Simulation summary

| Crystal | Symmetry | Case | Theory | Remark | Result | expt. |
|---|---|---|---|---|---|---|
| Cu<sub>2</sub>HgSiS<sub>3</sub>Se | Cm, monoclinic | - | GGA-PBEsol | - | mean electron effective mass 0.10 electron masses | - |
| ScPO<sub>4</sub> | P6<sub>2</sub>22, hexagonal | - | evGW@r2SCAN | - | theoretical band gap 9.46 eV | ScPO4 (I41/amd): band gap = 7.2 eV |
| Ru<sub>5</sub>Cu<sub>2</sub>Ni | R-3m, rhombohedral | - | GGA-PBEsol | - | density of states within about 0.2 eV of the Fermi level 1.255 states/eV per atom; spin polarisation near the Fermi level 8.60 %; largest spin moment on one atom 0.610 μB | - |
| In<sub>8</sub>AlGaP<sub>6</sub>Sb<sub>4</sub> | C2, monoclinic | shear strain of +4.5% between the [100] and [010] directions | HSE | - | mean distance to the nearest neighbour 2.588 Å; shortest distance from Sb to its first shell of neighbours 2.620 Å; longest distance from Sb to its first shell of neighbours 2.793 Å | - |
| Fe<sub>3</sub>Pd | Immm, orthorhombic | - | PET-OMat-S (machine-learned potential) | - | volume 12.9 Å³ per atom | Fe3Pd (Pm-3m): volume = 13.91 Å³/atom (diffraction) |
| In<sub>4</sub>HgS<sub>3</sub> | P2/c, monoclinic | - | LDA | doubtful: it includes the strain energy of another functional's geometry | formation energy -0.57 eV per atom | - |
| C<sub>6</sub>H<sub>11</sub>NSe<sub>5</sub> | P1, triclinic | under an applied pressure of 8 GPa | r2SCAN+D3(BJ) | - | volume 9.8 Å³ per atom | - |
| Cs2AuH5 | I4mm | -3% biaxial strain in the (001) plane | TASK | - | hole mass (harmonic mean over directions) 1.712 m_e | - |